First-principles data

Q: What does r2SCAN+SOC give for the (100) surface plane of monoclinic La₄BBrCl₄ (No. 12) (8.6 Å slab) (remark: doubtful: it includes the strain energy of another functional's geometry)?
A: The surface formation energy is 0.13 J/m2.

Q: What does HSE06+D3(BJ) give for monoclinic V₂Te₉ (No. 15) (remark: doubtful: a missing or small moment may come from starting with too little spin, or none)?
A: The theoretical largest spacing between adjacent energy levels near the Fermi level is 0.845 eV and the theoretical energy of the lowest unoccupied state relative to the highest occupied state is 0.845 eV.

Task: estimate the mBEEF result for orthorhombic Ca₂SiTe₃Se (No. 38).
Answer: theoretical band gap E_g 0.00 eV

Q: What does vdW-DF3-opt2 give for a neutral H interstitial defect (Hᵢ) in tetragonal YSc₂InN (No. 123) (30-atom host supercell)?
A: The density of states within about 0.4 eV of the Fermi energy is 0.466 states/eV per atom.

Task: estimate the hybrid DFT (HSE06) result for a neutral Te monovacancy (V_Te) (site 1 of 4) in monoclinic ordered W₀.₂₅Mo₀.₇₅STe (No. 8) (24-atom host supercell) (remark: doubtful: the run may have ended in a false, metastable or unconverged electronic or spin state).
Answer: theoretical energy of the lowest unoccupied state relative to the highest occupied state 0.000 eV, net μ_spin per cell 0.500 μB and maximum atom-resolved spin moment 0.592 μB

Task: estimate the hybrid DFT (HSE06) result for a neutral Ca monovacancy (V_Ca) in tetragonal SrCa₂Au (No. 123) (32-atom host supercell).
Answer: density of states within about 0.4 eV of the Fermi energy 0.744 states/eV per atom

Task: estimate the r2SCAN+D3(BJ) result for 2H-WSe₂ (No. 194).
Answer: lattice parameter a 3.299 Å and unit-cell parameter c 13.08 Å
In experiments on it, a = 3.289, c = 12.988 Å.

Q: What does hybrid DFT (HSE06) give for neutral antisite Hg on the Mg sublattice (Hg_Mg) (site 2 of 2) in monoclinic Mg₂Cd₃HgS₆ (No. 8) (36-atom host supercell)?
A: The theoretical largest spacing between adjacent energy levels near the Fermi level is 2.168 eV and the theoretical energy of the lowest unoccupied state relative to the highest occupied state is 2.168 eV.

Q: What does PET-OMAD-S (machine-learned potential) give for a neutral Y monovacancy (V_Y) (site 2 of 2) in rhombohedral ordered YTe₀.₅Se₀.₅ (No. 160) (28-atom supercell, referenced to the pure elements)?
A: The energy of formation is 1.93 eV.

Q: What does PBEsol+DMFT give for monoclinic RuOsTe₂Se₂ (No. 5)?
A: The largest long-lived d-shell local moment in the paramagnetic state is 0.056 μB and the largest equal-time local magnetic moment of any d shell is 1.353 μB.

Q: What does DFT (r2SCAN) give for rhombohedral AgCuF₆ (No. 148) (remark: doubtful)?
A: The effective mass of electrons is 2.15 m0.

Q: What does optB88-vdW give for N substituting for O (site 1 of 3) in Sr3Fe2O7 (I4/mmm) (1 in 28)?
A: The density of states within about 0.4 eV of the Fermi energy is 0.298 states/eV per atom, the spin polarization near the Fermi level is -29.51 %, the net μ_spin per cell is 25.85 μB and the maximum atom-resolved spin moment is 2.684 μB.

Q: What does optB88-vdW give for an Al-for-Si substitution (Al_Si) (next to 3 Ge and 1 Si) in monoclinic ordered Ge₀.₇₅Si₀.₂₅ (No. 5) (site fraction 1/6)?
A: The theoretical largest spacing between adjacent energy levels near the Fermi level is 0.539 eV and the theoretical energy of the lowest unoccupied state relative to the highest occupied state is 0.000 eV.

Q: What does vdW-DF-cx give for a neutral Te monovacancy (V_Te) (site 2 of 2) in monoclinic Pb₇S₂Se₂Te₃ (No. 12) (42-atom supercell, referenced to the pure elements) (remark: doubtful: it includes the strain energy of another functional's geometry)?
A: The energy of formation is 2.31 eV.

Task: estimate the N12 result for a Ru-for-Ta substitution (Ru_Ta) in monoclinic Ba₂BiTaO₆ (No. 12) (site fraction 1/4).
Answer: net μ_spin per cell 3 μB and maximum atom-resolved spin moment 1.923 μB

Task: estimate the DFT (LDA) result for a 2D sheet of monoclinic TaNi₂S₃ (No. 11) (1-layer-thick film) (remark: doubtful: it includes the strain energy of another functional's geometry).
Answer: ΔH_f -0.75 eV per atom